tetragonal NiMn$_{3}$N [P$\bar{4}$m2, tetragonal], under biaxial strain of +2.4% in the (001) plane
functional: DFT-PBEsol
magnetic moment: 0.0 μB per atom

Mo2SSe3 [P-3m1], +0.75% biaxial strain in the (0001) plane
functional: r²SCAN+rVV10
hole mass (harmonic mean over directions): 0.927 m_e

HT-clinoenstatite MgSiO$_{3}$, uniaxial strain ∥ [010]: +2%
functional: DFT-PBEsol
lattice constant a: 10.02 Å
lattice constant b: 8.903 Å
lattice constant c: 5.296 Å
density: 3.051 g/cm³
mean distance to the nearest neighbour: 1.705 Å
shortest distance from Mg to its first shell of neighbours: 2.023 Å
experiment: unstrained MgSiO3 (high clinoenstatite (triclinic)): density = 3.075 g/cm³ (298 K)

thortveitite-type Mg$_{2}$As$_{2}$O$_{7}$, uniaxial strain ∥ [100]: -2%
functional: WC
remark: doubtful
hole mass (harmonic mean over directions): 1.481 m_e

GaAl2N3 [P3m1], +3% biaxial strain in the (0001) plane
functional: PBE0@PBE
calculated smallest direct gap: 4.396 eV
experiment: GaAl2N3 (alloy, P63mc): band gap = 4.87 eV (film, optical transmittance and reflectance)

beta-SnS [Cmcm, orthorhombic]
functional: rev-vdW-DF2
volume: 24 Å³ per atom
experiment: SnS (Pnma): volume = 24.19 Å³/atom (diffraction)

trigonal Ta$_{6}$CN$_{2}$ [P312, trigonal]
functional: PET-OMAD-S (machine-learned potential)
bulk modulus: 264 GPa

monoclinic InGa$_{5}$N$_{6}$ [C2/m, monoclinic]
functional: DFT-PBEsol
density: 7.551 g/cm³
mean distance to the nearest neighbour: 2.079 Å
lattice constant a: 10.08 Å
lattice constant b: 3.030 Å
lattice constant c: 8.699 Å
β of the conventional cell: 115.0 °

hexagonal Ni [P6$_{3}$/mmc, hexagonal], initial space group P63/mmc
functional: DFT-PBEsol
magnetic moment: 0.6 μB per atom
experiment: Ni (fcc, Fm-3m): saturation moment per atom = 0.6 μB

rocksalt CaSe [Fm$\bar{3}$m, cubic]
functional: HSE06+D3(BJ)
calculated smallest direct gap: 4.081 eV
experiment: smallest direct gap = 4.9 eV (NaCl structure, 2 K, at X)

MnNiSSe [Pmc21], +1% uniaxial strain along [100]
functional: RPBE
density of states within about 0.2 eV of the Fermi level: 0.396 states/eV per atom
spin polarisation near the Fermi level: 84.71 %
largest spin moment on one atom: 3.377 μB

Na2TiMoO6 [P4/mmm]
functional: DFT-r2SCAN
lattice constant a: 3.850 Å
lattice constant c: 7.746 Å
density: 4.133 g/cm³
mean distance to the nearest neighbour: 2.030 Å

tetragonal ordered Sc$_{0.75}$Ga$_{0.25}$N [P4/mmm, tetragonal]
functional: DFT-PBE
formation energy: -1.4 eV per atom

monoclinic Zr$_{3}$LaSi$_{4}$ [Pm, monoclinic], under biaxial strain of -0.75% in the (001) plane
functional: DFT-PBE
volume: 20 Å³ per atom

Ta2S5 [I4/mmm], at 3 GPa
functional: DFT-r2SCAN
volume: 32 Å³ per atom

orthorhombic GeSiCSn [Pmm2, orthorhombic], under 16 GPa
functional: PET-MAD-S 1.6 (machine-learned potential)
remark: doubtful: it relaxed to a cell whose proportions differ from the given one's by over 8%
volume: 16 Å³ per atom